First-principles data

When ScPt2Zn in P4/mmm is calculated with vdW-DF-cx, the formation enthalpy is -1.0 eV per atom.
We ran r2SCAN on Ni5Ag3In4 in P3m1 and found that its formation enthalpy is 0.0 eV per atom.
We ran LAK on Mg8SeTe7 in Pmm2 (remark: doubtful: it includes the strain energy of another functional's geometry) and found that its formation enthalpy is -1.0 eV per atom.
We ran LDA on TiNi2Si6 in P-3m1 (remark: doubtful: it includes the strain energy of another functional's geometry) and found that its formation enthalpy is -0.4 eV per atom.
We ran rVV10 on C3H5Cl5NNb in Pna21 and found that its formation enthalpy is -0.7 eV per atom.
When Pd2Cu7Sn3 in Imm2 is calculated with r2SCAN, the formation enthalpy is -0.1 eV per atom.
We ran r2SCAN on VRhCoNi in Pmmm (remark: doubtful: it includes the strain energy of another functional's geometry) and found that its formation enthalpy is -0.2 eV per atom.
When LaLuP2 in R-3m is calculated with LDA (remark: doubtful: it includes the strain energy of another functional's geometry), the formation enthalpy is -1.5 eV per atom.
We ran PET-OMat-S (machine-learned potential) on Ti8Cr in I4/mmm and found that its formation enthalpy is 0.1 eV per atom.
When Mo3Se4 in R-3m is calculated with LDA (remark: not the ground state; doubtful: it includes the strain energy of another functional's geometry), the formation enthalpy is 0.3 eV per atom.
We ran rMS-RPBEl on BaInAlF6 in P312 (remark: doubtful: it relaxed to a cell whose proportions differ from the given one's by over 8%) and found that its formation enthalpy is -3.0 eV per atom.
When MgZr3P in Pm-3m is calculated with PBEsol, the formation enthalpy is -0.4 eV per atom.
When Pb2CoWO6 in C2/m is calculated with WC (remark: doubtful: it includes the strain energy of another functional's geometry), the formation enthalpy is -1.6 eV per atom.
When AlLuO3 in R-3c is calculated with LDA (remark: doubtful: it includes the strain energy of another functional's geometry), the formation enthalpy is -3.4 eV per atom.
We ran PBEsol on MgAgZn2S4 in Ama2 and found that its formation enthalpy is -0.7 eV per atom.
We ran PBEsol on IrGe in P63/mmc and found that its formation enthalpy is -0.3 eV per atom. Experimentally, IrGe (Pnma) has a formation enthalpy of -66.21 kJ/mol, or -0.3431 eV/atom (direct synthesis calorimetry).
When ScSbLa2O6 in R3 is calculated with PBEsol, the formation enthalpy is -3.0 eV per atom.
We ran HSE06 on Cs2KZrOF5 in I4mm and found that its formation enthalpy is -3.3 eV per atom.
We ran PET-OMat-S (machine-learned potential) on CaLaGdCu6 in P63/mmc and found that its formation enthalpy is -0.2 eV per atom.
We ran revTPSS on Ta3WCN2 in Imm2 (remark: doubtful: it includes the strain energy of another functional's geometry) and found that its formation enthalpy is -0.7 eV per atom.
We ran PET-MAD-S 1.6 (machine-learned potential) on BeHgGe2As4 in I-42m and found that its formation enthalpy is -0.1 eV per atom.
We ran MACE-MPA-0 (machine-learned potential) on CaScCu2Ge2 in P-3m1 and found that its formation enthalpy is -0.6 eV per atom.
When Zr2PtIr3Si4 in P-4m2 is calculated with PBEsol, the formation enthalpy is -1.0 eV per atom.
We ran PBEsol on Li5PTe in P4/mmm and found that its formation enthalpy is -0.8 eV per atom.
We ran PET-MAD-S 1.6 (machine-learned potential) on AgCu3 in P4/nmm and found that its formation enthalpy is 0.1 eV per atom.
We ran r2SCAN+D3(BJ) on NICl6 in P-421m and found that its formation enthalpy is 0.1 eV per atom.
When Al3S4 in C2/m is calculated with PET-OMat-S (machine-learned potential), the formation enthalpy is -0.9 eV per atom.
We ran r2SCAN on SnMg5Se4Te2 in P3m1 and found that its formation enthalpy is -1.1 eV per atom.
When BaGe6 in Cmcm is calculated with PBEsol, the formation enthalpy is -0.2 eV per atom.
We ran PBEsol on NaAgO2 in Cmcm and found that its formation enthalpy is -0.7 eV per atom.
We ran PBEsol on ZrTa3Si3Ge in Pm and found that its formation enthalpy is -0.5 eV per atom.
When CaLaAuGa in P-43m is calculated with r2SCAN, the formation enthalpy is -0.7 eV per atom.